Simulation summary

HSE06@PBE predicts that rutile HfO$_2$(001) surface (8.1 Å thin film) has a theoretical E$_{gap}$ of 4.75 eV. Experiment gives bulk HfO2 (P21/c) a band gap of 5.9 eV.

DFT (PBEsol) predicts that cubic ZnGeFe$_4$O$_8$ in F$\bar{4}$3m has a crystal density of 5.517 g/cm³, a ⟨d$_{NN}$⟩ of 1.908 Å, a unit-cell edge length a of 8.383 Å, an average bond length from Ge to its 4 closest atoms of 1.802 Å and an average bond length from Zn to its 4 closest atoms of 1.932 Å.